Computed values

Q: What does PET-OMat-S+D3(BJ) (machine-learned potential) give for Sr3Mg2Cu2As4 in P-3m1?
A: The atomic volume is 22.8 A^3/atom.

Experiment gives NiZn (Pm-3m) a volume of 12.30 Å³/atom (diffraction).
Task: estimate the DFT-LDA result for β-NiZn in Pm-3m.
Answer: atomic volume 11.0 A^3/atom

Task: estimate the HISS result for tetragonal Al4CoPt2 in P4/mmm, #123.
Answer: atomic volume 14.9 A^3/atom

Q: What does r2SCAN meta-GGA give for orthorhombic CuV9 in Cmmm, #65?
A: The atomic volume is 13.1 A^3/atom.

Task: estimate the HSE06 hybrid DFT result for cubic RuFe7 in Fm-3m, #225.
Answer: atomic volume 13.1 A^3/atom

Q: What does r2SCAN meta-GGA give for monoclinic FeMn5 in Cm, #8 ((100) in-plane biaxial strain of +0.8%)?
A: The atomic volume is 10.4 A^3/atom.

Task: estimate the PET-OMat-S (machine-learned potential) result for tetragonal Ni3CoHf4Ge4 in I-42m, #121 ((001) in-plane biaxial strain of -2%).
Answer: atomic volume 15.3 A^3/atom

Q: What does PBEsol+D3(BJ) give for tetragonal SnNa2Cl4I2 in I4/mmm, #139?
A: The atomic volume is 28.3 A^3/atom.

Q: What does GGA-PBEsol give for orthorhombic B3Al4As6Sb in Imm2, #44?
A: The atomic volume is 19.4 A^3/atom.

Q: What does PET-MAD-S 1.6 (machine-learned potential) give for tetragonal Sc3AgAs2Te2 in P-4m2, #115?
A: The atomic volume is 28.6 A^3/atom.

Task: estimate the PET-OMat-S (machine-learned potential) result for monoclinic Cd5SnS3TeSe2 in Cm, #8.
Answer: atomic volume 24.4 A^3/atom

Q: What does EAM (force field) give for monoclinic AlCu2Ag in Pm, #6?
A: The atomic volume is 14.7 A^3/atom.

Task: estimate the GGA-PBEsol result for cubic CuCa in Pm-3m, #221.
Answer: atomic volume 21.4 A^3/atom

Q: What does GGA-PBEsol give for tetragonal CoRh4La2As3 in P-4m2, #115?
A: The atomic volume is 17.7 A^3/atom.

Q: What does r2SCAN meta-GGA give for orthorhombic PbPdS in Pca2_1, #29?
A: The atomic volume is 20.8 A^3/atom.

Q: What does r2SCAN meta-GGA give for Zn2SSe in R3m (at 3 GPa)?
A: The atomic volume is 20.3 A^3/atom.